Calculated properties

compound	symmetry	case	theory	result	measured
HgCr2O4	I4_1/amd, tetragonal	-3% biaxial strain in the (100) plane	r2SCAN	maximum local spin moment 2.410 μ_B; mean in-plane stress σ_∥ (positive = tensile) -7.316 GPa	HgCr2O4 (Fd-3m): ordered moment 1.74 μB (for Cr, assuming a single magnetic phase, at a low temperature, by neutron diffraction, on a polycrystal)
Pt3TeSe3S2	Cm	-1.5% biaxial strain in the (010) plane	LDA	density of states within about 0.2 eV of the Fermi energy 0.211 states/eV per atom	-